DFT results

When Ag1 Al2 Cr1 [#129] is calculated with r2SCAN, the volume is 15.7 Å³/atom.
When LuRhO3 perovskite is calculated with HSE06, the calculated least direct gap is 2.76 eV and the calculated band gap with spin-orbit coupling is 2.71 eV. In experiments on LuRhO3 (Pnma), the band gap is 2.2 eV (perovskite, approximate) and the band gap is 2.2 eV.
When Cd2 O7 P1 V1 [#4] is calculated with HSE06, on r²SCAN's cells, the slope of the HSE06 band gap with pressure is 15 meV per GPa and the HSE06 gap's slope with the logarithm of the volume is -1.44 eV.
When α-LaB3O6 (treated as non-magnetic) is calculated with r2SCAN, the volume is 10.6 Å³/atom. In the lab, LaB3O6 (C2/c) shows a volume of 10.53 Å³/atom (diffraction).
We ran r2SCAN on In1 N5 Ti3 [#10] and found that its net moment is 0.00 μB/atom.
We ran r²SCAN+DMFT at 600 K, paramagnetic on Hf5 N5 Ti1 [#12] and found that its mass enhancement by DMFT is 1.08, its electronic heat capacity coefficient γ by DMFT, per formula unit is 9.0 mJ/(mol K²), its instantaneous local moment by DMFT is 1.42 μB, its lasting local moment by DMFT is 0.12 μB and its paramagnet's gap by DMFT is 0.0 eV.
We ran r2SCAN on In6 Nb3 Si1 [#187] and found that its net moment is 0.00 μB/atom.
We ran r2SCAN on CrTiO4 [P21/c] and found that its density is 4.58 g/cm³, its energy above competing phases is 53 meV/atom, its cohesive energy is 5.96 eV/atom and its states at Fermi level is 0.11 per eV per atom.
We ran derived from the RPA on the spins' coupling (on r²SCAN+U's orbitals) on F31 Fe9 [#146] and found that its absolute difference in energy between parallel spins and the best other order by the RPA is 100 meV per magnetic atom.
When a Fe6 Mn2 Zr1(2 1 3) slab [#141] is calculated with r2SCAN, the surface energy is 2.00 J/m2.
When Ge3 Zr1 [#51] is calculated with r2SCAN, the density is 6.63 g/cm³, the energy above competing phases is 44 meV/atom, the cohesive energy is 4.76 eV/atom and the states at Fermi level is 0.21 per eV per atom.
When Zr3Mo5N3 [P4/mmm] is calculated with r2SCAN, the net moment is 0.00 μB/atom.
When Bi2 Se1 [#164] is calculated with r²SCAN+rVV10, the energy of formation is -0.24 eV/atom.
When Mo1 N2 V1 [#194] (treated as non-magnetic) is calculated with r2SCAN, the bulk modulus is 366 GPa.
When a Cs3 Pb4 Pd1(1 2 0) slab [#59] is calculated with r2SCAN, the surface energy is 0.21 J/m2.
We ran r²SCAN+rVV10 on F8 Se1 Ti1 [#14] and found that its density is 3.57 g/cm³, its energy above competing phases is -25 meV/atom and its cohesive energy is 4.24 eV/atom.